Simulation summary

* YScN2 (P4/mmm, tetragonal): DFT-PBEsol bulk modulus K 186 GPa
* ordered Ga0.4Al0.6P0.8As0.2 (R3m, rhombohedral): DFT-PBE E_f -0.5 eV/atom
* WVGe2Si2 (P4mm, tetragonal): MACE-MPA-0 (machine-learned potential) (remark: without LO-TO splitting) maximum zone-center phonon frequency (no LO-TO splitting) 310 cm-1
* CsKCdSe2 (P-4m2, tetragonal): DFT (LDA) elastic constant C13 23.33 GPa, elastic constant C33 57.29 GPa, elastic constant C44 6.35 GPa, ν_VRH 0.362, longitudinal sound velocity vl (polycrystalline) 3.084 km s⁻¹, polycrystalline transverse sound velocity 1.434 km s⁻¹
* BGaAlP3 (Imm2, orthorhombic): PET-MAD-S 1.6 (machine-learned potential) mean atomic volume 17 Å³/atom
* GeSi2O6 (C222), +1.5% uniaxial strain along [010]: DFT-PBEsol average electron effective mass 0.54 m_0
* PtAl3 (R-3m, rhombohedral): EAM (force field) (remark: doubtful: it relaxed to a cell whose proportions differ from the given one's by over 8%) mean atomic volume 16 Å³/atom
* BaHgPb (C2/m, monoclinic), (001) in-plane biaxial strain of +4.5%: DFT-PBEsol (remark: doubtful) average DOS within approximately ±0.2 eV of the Fermi level 0.285 states/eV per atom
* NaAlTe2 (P3m1, trigonal): SevenNet-0 (machine-learned potential) E_f -0.6 eV/atom
* VTiTaC3 (I4mm, tetragonal), (001) in-plane biaxial strain of -0.8%: DFT-PBEsol strain along the (001) plane normal 0.311 %
* Cu4In3ScO8 (P2/m, monoclinic): DFT-r2SCAN calculated smallest valence-to-conduction band gap at the same k-point 1.035 eV
* GaVCGe (P3m1, trigonal), under 4.5 GPa: PET-OMat-S (machine-learned potential) mean atomic volume 15 Å³/atom
* Y3Sc2InN6 (Cm, monoclinic): PET-OMat-S (machine-learned potential) mean atomic volume 13 Å³/atom
* NbW2Mo2 (Fmmm, orthorhombic), (100) in-plane biaxial strain of +2%: DFT-PBEsol lattice parameter a 3.117 Å, b-axis length 4.565 Å, unit cell dimension c 22.88 Å, ρ_calc 13.31 g/cc, mean nearest-neighbour (NN) spacing 2.733 Å, minimum distance from Nb to its nearest neighbors 2.764 Å
* ZnGeN2 (R3m): PET-OMat-S+D3(BJ) (machine-learned potential) mean atomic volume 12 Å³/atom; vs lab value: ZnGeN2 (Pna21): volume 11.40 Å³/atom (diffraction)
* ordered Si0.5Ge0.5 (R3m, rhombohedral): DFT-PBE mean atomic volume 22 Å³/atom
* Pd6Si2Ge (P-62c, hexagonal): SevenNet-0 (machine-learned potential) isotropic shear modulus μ (Hill approximation) 25.40 GPa, Hill-averaged Young's modulus 72.40 GPa, Γ-point frequency of the computational cell's topmost phonon branch 358.6 cm-1, energy difference ΔE with respect to the P-6 ordered configuration 7.403 meV per atom, ν_VRH 0.425, longitudinal sound velocity vl (polycrystalline) 4.540 km s⁻¹
* InBN2 (P-4m2, tetragonal): SCAN mean atomic volume 10 Å³/atom
* SnGeSi2O8 (Immm), at 9 GPa: DFT-PBEsol direction-averaged hole mass mh (harmonic mean) 1.265 m_0
* alpha-sodium vanadium trioxide: DFT-r2SCAN net magnetization 0.0 μ_B/atom
* TlAlPAs (Pmm2, orthorhombic): DFT-PBEsol (remark: without LO-TO splitting) maximum zone-center phonon frequency (no LO-TO splitting) 400 cm-1
* ordered OsGe0.25Si0.75 (R3, rhombohedral), +3% biaxial strain parallel to (11-20), zero out-of-plane strain: mBJ (remark: doubtful) average electron effective mass 1.50 m_0
* hafnium dioxide (C2/m, monoclinic): DFT (LDA) (remark: doubtful: it includes the strain energy of another functional's geometry) E_f -3.8 eV/atom; vs lab value: HfO2 (phase not stated): formation enthalpy -266 kcal/mol (298 K)
* AsSbSTe2, two-dimensional (2D) nanosheet: DFT-PBEsol (remark: doubtful: the k-points may have missed a band edge, or a crossing of bands) calculated E_gap 0.9 eV
* anti-ThCr2Si2-type Er2BiO2 (I4/mmm, tetragonal), under 4 GPa: DFT-PBEsol net magnetization 1.1 μ_B/atom
* In3As2Sb (P1, triclinic): DFT-r2SCAN largest In–ligand distance in the first coordination shell 2.823 Å
* Zr2AlC MAX phase (P63/mmc): DFT (LDA) average DOS within approximately ±0.2 eV of the Fermi level 0.352 states/eV per atom
* Pt2PdNiSi4 (Pm, monoclinic): DFT-PBE E_f -0.6 eV/atom
* ordered In0.2Ga0.2Al0.6P (Imm2, orthorhombic), (010) in-plane biaxial strain of +2.4%: PBE+D4 average electron effective mass 0.37 m_0
* orthorhombic platinum monosilicide, +2% biaxial strain parallel to (001), zero out-of-plane strain: DFT-PBE mean nearest-neighbour (NN) spacing 2.445 Å, minimum distance from Si to its nearest neighbors 2.445 Å, largest Si–ligand distance in the first coordination shell 2.951 Å
* La4CuGaO8 (C2/m, monoclinic): SevenNet-0+D3(BJ) (machine-learned potential) mean atomic volume 14 Å³/atom
* ordered In1.5Al0.5O3 (R3, rhombohedral), (11-20) in-plane biaxial strain of +1.5%: DFT-PBEsol calculated E_gap 1.6 eV